Calculated properties

rhombohedral MoNbCN [R3m], pressure: 2.5 GPa
functional: LDA
N(E) within ~0.2 eV of EF: 0.415 states/eV per atom
mean carrier speed at the Fermi energy: 5.101 10⁵ m/s

tetragonal TlHCl [I4/mmm]
functional: PET-MAD-S 1.6 (machine-learned potential)
second-order elastic constant C44: 0.85 GPa
Poisson's ratio from the Hill-averaged bulk and shear moduli: 0.107

rhombohedral PdCaP2O6 [R3]
functional: GGA-PBEsol
remark: doubtful
reciprocal of the direction-averaged inverse hole effective mass: 2.981 m₀

trigonal Ba2SeH2 [P-3m1]
functional: HSE
computed direct band gap: 3.319 eV
reciprocal of the direction-averaged inverse hole effective mass: 0.659 m₀
arithmetic mean of the Voigt and Reuss shear moduli: 19.60 GPa
E_Hill: 48.96 GPa
second-order elastic constant C11: 55.53 GPa
second-order elastic constant C12: 17.23 GPa

trigonal In2Co2Ge [P-3m1]
functional: HSE
computed E_gap: 0.00 eV

Ba2CoO3 [Immm]
functional: HISS
highest spin moment of any atom: 0.956 Bohr magnetons

tetragonal CuCa2SrN [P4/mmm]
functional: PET-OMAD-S (machine-learned potential)
lowest q = 0 optical phonon frequency ν_opt (minus sign if imaginary): 44.74 cm^-1

monoclinic Cd2BaCs2Se4 [C2/m], uniaxial [100] strain of +3.6%
functional: BEEF-vdW
energy difference ΔE with respect to the unstrained lattice: 4.813 meV per atom
tension-positive uniaxial stress: 1.123 GPa

La6Te4SO [C2/m]
functional: PET-MAD-S 1.6 (machine-learned potential)
volume: 29.4 Å³/atom

rhombohedral HfLa2MgO6 [R-3]
functional: r²SCAN
ρ_calc: 7.326 g/cm³
average distance from each atom to its closest neighbor: 2.131 Å
a: 5.732 Å
c: 13.78 Å
mean bond length between the Hf site and its 6 nearest neighbours: 2.069 Å

orthorhombic ordered Ga0.75Al0.25Sb [Amm2], +2.4% [001] uniaxial strain, lateral dimensions fixed
functional: HSE
remark: without LO-TO splitting
highest Γ-point phonon frequency: 320 cm^-1

KLi2P [Pmmn]
functional: GGA-PBEsol
heat of formation: -0.55 eV atom⁻¹

monoclinic vanadium(II) chloride (VCl2) [C2/m], under +4.5% shear between [010] and [001]
functional: rVV10
highest Γ-point phonon frequency of the simulation cell: 303.4 cm^-1
highest spin moment of any atom: 2.464 Bohr magnetons
energy difference ΔE with respect to the unstrained lattice: 1.197 meV per atom
shear stress component: 0.403 GPa

TaNb5Ir2 [I4/mmm]
functional: LDA
heat of formation: -0.27 eV atom⁻¹

quaternary Heusler GaCoFeCr
functional: PET-OMat-S (machine-learned potential)
volume: 12.3 Å³/atom

monoclinic monocalcium aluminate (CaAl2O4) [P2_1/m], +0.8% (001) biaxial strain
functional: r²SCAN
lowest q = 0 optical phonon frequency ν_opt (minus sign if imaginary): 151.4 cm^-1

CdI2-type nickel ditelluride
functional: HSE12s
computed E_gap: 0.00 eV
experimental value: band gap 0 eV (a metal, no gap)

Bi3SbO8 [P-1]
functional: MACE-MPA-0 (machine-learned potential)
arithmetic mean of the Voigt and Reuss shear moduli: 47.30 GPa
E_Hill: 121.3 GPa
highest Γ-point phonon frequency of the simulation cell: 668.8 cm^-1
alloy formation enthalpy from the C2/c parent compounds BiO2 and SbO2: -101.4 meV per atom
Poisson's ratio from the Hill-averaged bulk and shear moduli: 0.282
aggregate compressional wave velocity VP: 4.395 km s⁻¹

cubic Bi3Li12Sb [Pm-3m]
functional: GGA-PBEsol
me*: 0.34 m₀

MoS3 [Imma], -1% biaxial strain in the (001) plane
functional: HSE
lowest q = 0 optical phonon frequency ν_opt (minus sign if imaginary): -303.2 cm^-1

tetragonal zirconium germanate (ZrGeO4) [I4_1md]
functional: LDA
reciprocal of the direction-averaged inverse hole effective mass: 1.703 m₀

trigonal Zr3HfSe6Te2 [P3m1], +1.5% (0001) biaxial strain, out-of-plane dimension fixed
functional: LDA
N(E) within ~0.4 eV of EF: 0.243 states/eV per atom

tetragonal In2Pd [I4/mcm], -1.6% (100) biaxial strain
functional: r²SCAN
remark: without LO-TO splitting
highest Γ-point phonon frequency: 209 cm^-1

Pt7Ni2 [P-31m]
functional: EV93
net magnetization: 0.43 Bohr magnetons per atom

Rh3Al [P63/mmc]
functional: HSE
heat of formation: -0.63 eV atom⁻¹

Sr6S5Se [C2/m]
functional: r²SCAN
lowest q = 0 optical phonon frequency ν_opt (minus sign if imaginary): 97.50 cm^-1

tetragonal Ga3AgBa [I4mm], +0.8% (001) biaxial strain
functional: r²SCAN
lattice strain perpendicular to the (001) planes: -0.735 %

zinc-blende cobalt mononitride, uniaxial [110] strain of -3%
functional: rSCAN
N(E) within ~0.2 eV of EF: 0.685 states/eV per atom
mean carrier speed at the Fermi energy: 5.169 10⁵ m/s

cubic Ag2P [Fm-3m]
functional: HISS
computed E_gap: 0.00 eV

tetragonal Ag2PdY3 [P4/mmm], pressure: 1 GPa
functional: GGA-PBEsol
N(E) within ~0.2 eV of EF: 0.719 states/eV per atom

cubic GaSrH5 [F-43m], cell parameters taken from BaGaH5
functional: r²SCAN
remark: without LO-TO splitting
highest Γ-point phonon frequency: 1860 cm^-1

monoclinic ThAg2Rb2O4 [C2/m]
functional: HSE
computed E_gap: 3.42 eV